Calculated properties

Q: What does DFT-PBEsol give for MgGePAs (R3m)?
A: The E$_f$ is -0.2 eV atom⁻¹.

Task: estimate the rev-vdW-DF2 result for YLuCo$_2$C$_2$ (Fmmm) (remark: doubtful: it includes the strain energy of another functional's geometry).
Answer: E$_f$ -0.4 eV atom⁻¹

Task: estimate the DFT (LDA) result for ordered GaAs$_{0.25}$P$_{0.25}$Sb$_{0.5}$ (I$\bar{4}$).
Answer: E$_f$ -0.2 eV atom⁻¹

Task: estimate the DFT-PBEsol result for ordered K$_2$Si$_{0.5}$Ge$_{0.5}$Sb$_2$ (I222).
Answer: E$_f$ -0.3 eV atom⁻¹

Task: estimate the r²SCAN+D4 result for AlGa3Se8 (P1) (remark: doubtful: it includes the strain energy of another functional's geometry).
Answer: E$_f$ -0.6 eV atom⁻¹

Task: estimate the DFT-PBEsol result for Cs2SbOF5 (I4mm).
Answer: E$_f$ -2.5 eV atom⁻¹

Task: estimate the rev-vdW-DF2 result for Ti$_2$RhPtPb$_2$ (P$\bar{6}$m2).
Answer: E$_f$ -0.2 eV atom⁻¹

Q: What does DFT-r2SCAN give for Mo$_4$Al (I4/m)?
A: The E$_f$ is -0.1 eV atom⁻¹.

Task: estimate the DFT-HSE06 result for LaAgN (P4/nmm).
Answer: E$_f$ -0.8 eV atom⁻¹

Q: What does DFT-HSE06 give for PbZnTe2 (P3m1) (remark: doubtful: it includes the strain energy of another functional's geometry)?
A: The E$_f$ is -0.3 eV atom⁻¹.

Task: estimate the rVV10 result for Sb$_2$Se (P4/nmm).
Answer: E$_f$ 0.1 eV atom⁻¹

Task: estimate the r²SCAN+D3(BJ)-ATM+SOC result for In$_3$Ga$_3$As$_4$P$_2$ (P3m1).
Answer: E$_f$ -0.4 eV atom⁻¹

Task: estimate the DFT-r2SCAN result for Sr$_4$As (Pm$\bar{3}$m).
Answer: E$_f$ -0.6 eV atom⁻¹

Task: estimate the DFT-PBEsol result for wurtzite cadmium oxide.
Answer: E$_f$ -1.0 eV atom⁻¹
Experiment gives CdO (cubic, Fm-3m) a formation enthalpy of -60.86 kcal/mol (298 K).

Q: What does r²SCAN+D4+SOC give for B$_3$GaP$_4$ (P3m1)?
A: The E$_f$ is -0.3 eV atom⁻¹.

Q: What does DFT-r2SCAN give for dicopper tin trisulfide (Cu$_2$SnS$_3$) (Imm2)?
A: The E$_f$ is -0.4 eV atom⁻¹.
Experimentally, Cu2SnS3 (Cc) has a formation enthalpy of -264 kJ/mol (from its formation enthalpy from sulphides).

Task: estimate the mBEEF result for NaH2SI (Pmma).
Answer: E$_f$ -0.7 eV atom⁻¹

Q: What does DFT-r2SCAN give for La$_5$YAu$_4$Ag$_2$ (I4mm)?
A: The E$_f$ is -0.7 eV atom⁻¹.

Task: estimate the BEEF-vdW result for GaAlNAs (R3m).
Answer: E$_f$ -0.3 eV atom⁻¹

Task: estimate the DFT-HSE06 result for TaNbN2 (P31m).
Answer: E$_f$ -1.3 eV atom⁻¹

Task: estimate the TPSS result for ScIrNiIn (F$\bar{4}$3m).
Answer: E$_f$ -0.5 eV atom⁻¹

Q: What does SevenNet-l3i5 (machine-learned potential) give for Y$_6$Al$_2$N (Fm$\bar{3}$m)?
A: The E$_f$ is -0.7 eV atom⁻¹.

Q: What does DFT-r2SCAN give for ordered YRh$_2$Al$_{1.5}$Ga$_{0.5}$ (Amm2)?
A: The E$_f$ is -0.9 eV atom⁻¹.

Task: estimate the PBEsol+D3 result for AgGe2SiP4 (Fmm2) (remark: doubtful: it includes the strain energy of another functional's geometry).
Answer: E$_f$ 0.0 eV atom⁻¹

Q: What does RPA@r²SCAN give for TiWN$_2$ (Pmm2)?
A: The E$_f$ is -1.1 eV atom⁻¹.

Q: What does DFT-r2SCAN give for LaNbO4 (P4/nbm)?
A: The E$_f$ is -3.4 eV atom⁻¹.

Q: What does LAK give for ordered MgSiP$_{0.5}$Sb$_{1.5}$ (C2) (remark: doubtful: it includes the strain energy of another functional's geometry)?
A: The E$_f$ is -0.2 eV atom⁻¹.

Task: estimate the DFT-PBEsol result for ZrTi3C4 (Pmmm).
Answer: E$_f$ -0.9 eV atom⁻¹

Task: estimate the PET-MAD-S 1.6 (machine-learned potential) result for In$_3$AlAs$_3$Bi (R3m).
Answer: E$_f$ -0.3 eV atom⁻¹

Q: What does PBEsol+D3(BJ) give for RbKAuP (P2$_1$/m)?
A: The E$_f$ is -0.5 eV atom⁻¹.

Task: estimate the MS0 result for Ga$_3$PAsSb (Imm2).
Answer: E$_f$ -0.3 eV atom⁻¹

Q: What does optB86b-vdW give for PbNbP$_2$O$_8$ (C2/m) (remark: doubtful: it includes the strain energy of another functional's geometry)?
A: The E$_f$ is -2.3 eV atom⁻¹.